Computed values

With r2SCAN meta-GGA, we obtain for CaF2-type cobalt disilicide a density of states N(E) averaged over approximately E_F ± 0.2 eV of 0.321 states/eV per atom, an average v_F of 7.912 10⁵ m/s and a melting point of 1901 K. Measurements on it find a melting point of 1325 °C.
Calculations on TaNbN2 in P-3m1 (-2.4% biaxial strain in the (0001) plane) with DFT (PBE) yield a density of states N(E) averaged over approximately E_F ± 0.2 eV of 0.184 states/eV per atom, a strain energy of 30.63 meV atom⁻¹ and an average in-plane stress (tensile positive) of -19.67 GPa.
With r2SCAN meta-GGA, we obtain for scandium strontium vanadium oxide (ScSr2VO6) in No. 123 a density of states N(E) averaged over approximately E_F ± 0.2 eV of 0.110 states/eV per atom.
With DFT (PBEsol), we obtain for AlB2-type CrB2 in P6/mmm (at 4 GPa) a density of states N(E) averaged over approximately E_F ± 0.2 eV of 0.763 states/eV per atom, an average v_F of 2.811 10⁵ m/s, a spin polarization near E_F of 48.82 % and a maximum spin magnetic moment on a single atom of 0.844 Bohr magnetons. Measurements on CrB2 (hexagonal C32 (AlB2-type), P6/mmm) at ambient pressure find an ordered moment of 0.5 μB (single crystal, for Cr, neutron scattering).
Calculations on Hf2NbCN2 in No. 44 with WC yield a density of states N(E) averaged over approximately E_F ± 0.2 eV of 0.300 states/eV per atom.
Calculations on TaNbCN in No. 160 with DFT (PBEsol) yield a density of states N(E) averaged over approximately E_F ± 0.2 eV of 0.297 states/eV per atom and an average v_F of 7.865 10⁵ m/s.
Calculations on shandite-type Ni3In2S2 (+1.5% uniaxial strain along [0001]) with DFT (PBE) yield a density of states N(E) averaged over approximately E_F ± 0.2 eV of 0.504 states/eV per atom, a strain energy of 1.125 meV atom⁻¹ and a σ (uniaxial, tension positive) of 1.466 GPa.
With DFT (PBEsol), we obtain for barium zinc osmium oxide (Ba2ZnOsO6) in No. 225 (at 3 GPa) a density of states N(E) averaged over approximately E_F ± 0.2 eV of 0.480 states/eV per atom, a spin polarization near E_F of 79.81 % and a maximum spin magnetic moment on a single atom of 0.778 Bohr magnetons.
Calculations on FeCo5 intermetallic in No. 10 with DFT (PBEsol) yield a density of states N(E) averaged over approximately E_F ± 0.2 eV of 1.039 states/eV per atom, a spin polarization near E_F of -65.14 % and a maximum spin magnetic moment on a single atom of 2.436 Bohr magnetons.
With LAK, we obtain for ZrTi2N2O in No. 107 a density of states N(E) averaged over approximately E_F ± 0.2 eV of 0.506 states/eV per atom.
Calculations on WPt3 in I4/mmm (-1.5% biaxial strain in the (001) plane) with PW91 yield a density of states N(E) averaged over approximately E_F ± 0.2 eV of 0.646 states/eV per atom and an average v_F of 4.678 10⁵ m/s.
With DFT-LDA, we obtain for Co3Ir intermetallic in No. 123 a density of states N(E) averaged over approximately E_F ± 0.2 eV of 1.382 states/eV per atom, an average v_F of 2.925 10⁵ m/s, a spin polarization near E_F of -17.97 % and a maximum spin magnetic moment on a single atom of 1.708 Bohr magnetons.